At the DFT (LDA) level, GeS2 (germanium disulphide) (I4/mcm) shows a V/N of 18.0 Å³ per atom. As measured, GeS2 (I-42d) has a volume of 22.88 Å³/atom (diffraction).
At the DFT-HSE06 level, As1 Ba1 I1 Sr1 (R3m) (under biaxial strain of +0.8% in the (11-20) plane) shows a lattice parameter along the a axis of 4.748 angstrom, a lattice parameter c of 24.52 angstrom, a mass per unit volume of 4.469 g/cm3, an average distance from each atom to its closest neighbor of 3.269 angstrom, a shortest I–neighbor distance in the first coordination shell of 3.596 angstrom and a maximum distance from I to its first-shell neighbors of 3.762 angstrom.
According to DFT-r2SCAN, TiAu5 (Cmmm) has a density of states within about 0.2 eV of the Fermi energy of 0.555 states/eV per atom, a spin polarisation of the electronic states near the Fermi level of 27.00 % and a maximum site-projected spin moment of 0.824 μ_B.
According to DFT-r2SCAN, ZrHfMo (P3m1) has a ρλ along the c-axis of 5.748 10⁻¹⁶ Ω m².
At the WC level, Ru2 V1 Zn1 (P4/mmm) (pressure: 8 GPa) shows a density of states within about 0.2 eV of the Fermi energy of 0.665 states/eV per atom and an average band velocity magnitude at EF of 3.575 10⁵ m/s.
At the DFT-r2SCAN level, Ge1 Na1 P1 (R3m) shows an effective mass of electrons of 0.29 m_0.
According to DFT-r2SCAN, Al2 Ga1 In1 P4 (P3m1) has a V/N of 21.7 Å³ per atom.
At the DFT-PBEsol level, Al1 Ca1 Ga2 Zn1 (F222) shows a V/N of 18.8 Å³ per atom.